TlBiSe2 (R3m, no. 160) by r2SCAN+rVV10 → net spin moment 0.00 Bohr magnetons per atom
HfO2 (C2/m, no. 12) by DFT (r2SCAN) → atomic volume 14.5 Å³ per atom; vs observed: HfO2 (P21/c): volume 11.53 Å³/atom (diffraction)
Li4WO5 (C2/m) by r2SCAN+U, harmonic → r2SCAN+U frequency of the lowest zone-center optical mode (imaginary reported as negative) -38 1/cm, ω_max(Γ) (r2SCAN+U, no LO-TO splitting) 852 1/cm, lowest vibrational frequency among modes that double the unit cell (r2SCAN with Hubbard U, negative for an unstable mode) -53 1/cm, largest imaginary phonon frequency (r2SCAN+U, reported as negative, 0 if none) -53 1/cm, phonon ω_max (r2SCAN+U) 867 1/cm
RbTe (P-62m, no. 189) by DFT (r2SCAN) → crystallographic density D_x 3.66 g cm⁻³, energy relative to competing phases -18 meV/atom, cohesive energy 2.53 eV/atom
cryolite-type Na3ScF6 by DFT (r2SCAN) → high-frequency dielectric constant 2.00
BeBP2 (P-4m2, no. 115) by DFT (r2SCAN) → atomic volume 13.1 Å³ per atom
CsPb2Br5 (Cmmm) by HSE06+D3 → ΔE_f -1.21 eV/atom
CsLaTe2 (R-3m, no. 166) by G0W0 with spin-orbit coupling → calculated bandgap 2.34 eV
Mg2Rh2BeZn (P4/mmm, no. 123) by DFT (r2SCAN) → atomic volume 14.2 Å³ per atom
In(CN2)F (Pmmm, no. 47) by hybrid DFT (HSE06) → high-frequency dielectric constant 3.08, minimum optical phonon frequency at q = 0 129 1/cm, maximum phonon frequency ω_max at Γ (with NAC) 2316 1/cm
BaAg2GaAs (I4mm, no. 107) by DFT-LDA → atomic volume 21.4 Å³ per atom
Tl3SbS4 (I-43m, no. 217) by r2SCAN+rVV10 → minimum optical phonon frequency at q = 0 -10 1/cm, maximum phonon frequency ω_max at Γ (with NAC) 361 1/cm
Li5NiN2 (Pmmm) by DFT (r2SCAN) (remark: the magnetic order is undecided) → max. atomic moment 0.76 Bohr magnetons, μ_0M_s 0.14 T, absolute spin polarisation at the Fermi level 89 %, lowest energy among non-FM spin configurations, referenced to FM 4 meV per magnetic atom
Ca2PtZnGe2 (P-6m2, no. 187) by r2SCAN+rVV10 → atomic volume 21.6 Å³ per atom
Mg2Pd5Pb (P4/mmm, no. 123) by DFT (r2SCAN) → atomic volume 16.3 Å³ per atom
KB6 (Pm-3m) by DFT (r2SCAN) → crystallographic density D_x 2.31 g cm⁻³, energy relative to competing phases -8 meV/atom, cohesive energy 5.51 eV/atom, total DOS at the Fermi energy 0.17 per eV per atom; vs observed: density 2.28 g/cm³ (cubic, theoretical density)
LiBr3·2H2O (P1) by derived from perturbation theory for the dielectric response (r2SCAN) → Δn (in-plane) 0.433
ZnPd(CN)4 (I-4m2, no. 119) by r2SCAN, of the electrons alone, at long wavelengths → n 1.665, optical birefringence 0.269
La3V2N6 (I4/mmm, no. 139) by DFT (r2SCAN) → calculated bandgap 0.00 eV
CsLiO2 (Cmcm) by DFT (r2SCAN) → crystallographic density D_x 3.34 g cm⁻³, energy relative to competing phases 125 meV/atom, cohesive energy 3.24 eV/atom
Rh3InPbSe2 (R-3m, no. 166) by DFT (r2SCAN) → atomic volume 19.4 Å³ per atom
BiVO4 (P2_1, no. 4), no spin by r2SCAN+D3 → atomic volume 12.6 Å³ per atom; vs observed: BiVO4 (Pbcn): volume 13.51 Å³/atom (diffraction)
LiTmO2 (P2_1/c, no. 14) by r2SCAN, of the electrons alone → n 1.862, optical birefringence 0.026
CsCuHfS3 (Cmcm, no. 63) by DFT (r2SCAN) (remark: without LO-TO splitting) → top zone-centre optical mode 346 1/cm